* hexagonal dilithium peroxide, under uniaxial strain of -1% in the [11-20] direction: DFT-PBEsol V/N 7.9 Å3/atom [observed: unstrained LiO (P63/mmc): volume 8.37 Å³/atom (diffraction)]
* KCu2VO4 [#121]: r²SCAN0 V/N 12.8 Å3/atom
* hafnium(IV) selenide [#166], under biaxial strain of -1.5% in the (0001) plane: DFT (LDA) V/N 23.6 Å3/atom
* ordered K0.5Na0.5ZnP [#99]: DFT-PBEsol V/N 20.6 Å3/atom
* H2I3 [#43]: r²SCAN+D3(BJ) V/N 29.9 Å3/atom
* hexagonal zinc telluride [#186], under biaxial strain of -0.75% in the (10-10) plane: DFT-PBEsol V/N 27.6 Å3/atom [observed: unstrained ZnTe (P63mc): volume 27.59 Å³/atom (diffraction)]
* ordered Ca2Pd2Zn0.5Hg0.5 [#12]: DFT-PBEsol V/N 21.3 Å3/atom
* ThSi2-type yttrium disilicide [#141]: DFT-HSE06 V/N 19.1 Å3/atom [observed: YSi2 (P6/mmm): volume 17.71 Å³/atom (diffraction)]
* Pt3Zn2Al [#65]: PET-OMat-S (machine-learned potential) V/N 14.7 Å3/atom
* SrYPt2Zn2 [#164]: DFT-r2SCAN V/N 21.8 Å3/atom
* T′-phase lanthanum copper oxide: DFT (LDA) V/N 13.9 Å3/atom [observed: La2CuO4 (Cmce): volume 13.58 Å³/atom (diffraction)]
* Ra2LuBiO6 [#225]: DFT-PBEsol V/N 15.8 Å3/atom